With HSE06, we obtain for the (010) surface of monoclinic LiSeAsS [No. 8] (10.6-Å-thick slab) an ionization potential of 5.53 eV.
With r2SCAN+SOC, we obtain for the (100) surface of tetragonal Si4CGe3 [No. 121] (10.5-Å-thick slab) an ionization potential of 4.99 eV.
With revTPSS, we obtain for the (11-20) surface of trigonal Al2WO6 [No. 162] (9.5-Å-thick slab) an ionization potential of 7.45 eV.
Calculations on the (010) surface of orthorhombic tin sesquiselenide [No. 62] (6.0-Å-thick slab) with HSE06 (remark: doubtful: the cells may differ in a second way, such as a distortion that only some of them made, so their differences needn't come from the stated change) yield an ionization potential of 6.21 eV.
Calculations on the (11-20) surface of rhombohedral ordered K0.8Na0.2At [No. 166] (5.0-Å-thick slab) with r2SCAN+rVV10 yield an ionization potential of 5.52 eV.
With PBEsol, we obtain for the (100) surface of tetragonal Ba2AgSbO6 [No. 87] (8.4-Å-thick slab) an ionization potential of 5.56 eV.
Calculations on an ultrathin sheet of rhombohedral GeSbTe3 [No. 148] (layer number N = 1) with optB86b-vdW yield an ionization potential of 5.06 eV.
With PBEsol, we obtain for the (100) surface of tetragonal plutonium oxyfluoride [No. 129] (3.9-Å-thick slab) an ionization potential of 2.68 eV.
Calculations on the (311) surface of cubic molybdenum dioxide [No. 225] (8.9-Å-thick slab) with HSE06 yield an ionization potential of 5.43 eV.
Calculations on the (110) surface of cubic Sr2OsH6 [No. 225] (8.0-Å-thick slab) with r2SCAN yield an ionization potential of 3.83 eV.
With PBEsol, we obtain for the (010) surface of monoclinic KCl2 [No. 12] (8.7-Å-thick slab) an ionization potential of 6.07 eV.
With HSE06, we obtain for the (11-20) surface of rhombohedral SrPdF6 [No. 166] (14.5-Å-thick slab) an ionization potential of 10.21 eV.
With LDA, we obtain for a sheet of MnTe2S6 [C2/m] (2 layers) an ionization potential of 5.80 eV.
With N12, we obtain for the (001) surface of tetragonal ordered Rb0.8K0.2I [No. 139] (18.1-Å-thick slab) an ionization potential of 5.29 eV.
With PBEsol, we obtain for the (010) surface of monoclinic ordered Hg0.25Zn0.75Te [No. 8] (6.5-Å-thick slab) an ionization potential of 5.14 eV.
Calculations on a sheet of YInI6 [C2] (3 layers) with rVV10 yield an ionization potential of 6.35 eV.
With TASK, we obtain for the (010) surface of monoclinic HgSbTeI [No. 8] (4.2-Å-thick slab) an ionization potential of 5.27 eV.
Calculations on the (100) surface of monoclinic LiBaGaP2 [No. 12] (16.2-Å-thick slab) with PBEsol yield an ionization potential of 3.30 eV.
As measured, Cu2O (Pn-3m) has an ionisation energy of 5.15 eV (photoemission threshold). With r2SCAN+D3(BJ)-ATM, we obtain for the (100) surface of tetragonal copper(I) oxide [No. 96] (3.7-Å-thick slab) (remark: doubtful: a label or description may not fit the structure that was computed) an ionization potential of 5.21 eV.
Calculations on the (010) surface of monoclinic Al4PAsSb2 [No. 8] (4.1-Å-thick slab) with HSE06 yield an ionization potential of 5.87 eV.
Calculations on the (11-20) surface of hexagonal CsScS2 [No. 194] (7.7-Å-thick slab) with PBEsol yield an ionization potential of 4.23 eV.
Experimentally, CuI (F-43m) has an ionisation energy of 6 eV (photoemission threshold). With LDA, we obtain for an ultrathin sheet of trigonal copper iodide [No. 164] (2 layers thick) an ionization potential of 5.01 eV.
Calculations on the (11-20) surface of hexagonal Ca2Cu2AsSb [No. 187] (8.6-Å-thick slab) with HSEsol (remark: doubtful: this k-mesh is coarse for a metal) yield an ionization potential of 4.25 eV.
With PBEsol, we obtain for a (100)-oriented slab of Ba2OHI (~12 Å thick, indexed on the ordered crystal's axes) an ionization potential of 4.51 eV.
With HLE17, we obtain for a (100)-oriented slab of BiAlO3 (~8 Å thick, indexed on the ordered crystal's axes, outermost Bi replaced by La) an ionization potential of 7.28 eV.
Calculations on the (10-10) surface of hexagonal aluminum oxide [No. 194] (5.2-Å-thick slab) with PBEsol yield an ionization potential of 6.53 eV.
In the lab, CdSe (P63mc) shows an ionisation energy of 6.62 eV (photoemission). With N12, we obtain for the (001) surface of tetragonal cadmium selenide [No. 136] (4.3-Å-thick slab) an ionization potential of 5.71 eV.
With HSE06, we obtain for the (001) surface of Cs2PuO2Cl4 [C2/m] (5.9 Å film) an ionization potential of 7.65 eV.
With HSE06+D3, we obtain for a sheet of CaBi2S4 [R-3m] (1 layer) an ionization potential of 7.00 eV.
With rVV10, we obtain for an ultrathin sheet of trigonal GeGaSbSe [No. 156] (2 layers thick) (remark: doubtful) an ionization potential of 5.32 eV.
Calculations on the (010) surface of monoclinic In4AlP2As3 [No. 8] (4.2-Å-thick slab) with HISS yield an ionization potential of 6.03 eV.
Calculations on a sheet of HfPt4S4Se6 [C2/m] (2 layers) with r2SCAN yield an ionization potential of 5.65 eV.